| Formula | Symmetry | System | Theory | Remark | Result | lab value |
|---|---|---|---|---|---|---|
| TaMnAl2 | P4/mmm | - | HSE06 hybrid DFT | doubtful: it relaxed to a cell whose proportions differ from the given one's by over 8% | elastic constant C13 58.95 GPa; elastic constant C33 171.6 GPa; elastic constant C44 103.5 GPa; largest spin moment on one atom 3.795 μB; Poisson's ratio (Hill average) 0.228; longitudinal speed of sound in a polycrystal 5.204 km/s | - |
| Pb5Ge3O8 | I4mm | - | r2SCAN meta-GGA | - | calculated smallest direct gap 1.386 eV | - |
| Ge3Se4 | C2/m | +1.6% biaxial strain in the (010) plane | MS-B86bl | - | density of states within about 0.2 eV of the Fermi level 0.357 states/eV per atom | - |
| In2Au3Pd3 | Pmmm | -1.5% uniaxial strain along [001] | r2SCAN meta-GGA | - | volume 17.1 Å³/atom | - |
| WMo3Se8 | Pm | - | HSE06+D3 | - | calculated band gap 1.48 eV | - |
| PtPdTe4 | Pca2_1 | - | DFT (PBEsol) | - | volume 23.7 Å³/atom | - |
| Co2MnGe | Fm-3m | +1.6% biaxial strain in the (001) plane | DFT-LDA | - | net magnetic moment 1.25 μB/atom | unstrained Co2MnGe (Heusler, Fm-3m): saturation moment per atom = 1.23 μB |
| D03 Fe3Ge | - | +1% uniaxial strain along [111] | DFT (PBEsol) | - | net magnetic moment 1.29 μB/atom | unstrained Fe3Ge (Fm-3m): saturation moment per atom = 1.323 μB (saturation magnetisation) |
| GaInN2 | P-3m1 | - | PET-OMat-S (machine-learned potential) | - | formation energy 0.03 eV/atom | - |
| BiGa2SbO8 | Immm | on the lattice of In2BiSbO8 | r2SCAN meta-GGA | - | mean distance to the nearest neighbour 2.064 Å; mean distance from the Ga site to its 6 nearest neighbours 2.095 Å | - |
| AgSc5S8 | F-43m | -1% biaxial strain in the (111) plane | DFT (PBEsol) | - | calculated band gap 1.24 eV | - |
| CrCuTe2 | R-3m | at 8 GPa | r2SCAN meta-GGA | doubtful: it relaxed to a cell whose proportions differ from the given one's by over 8% | volume 23.9 Å³/atom | - |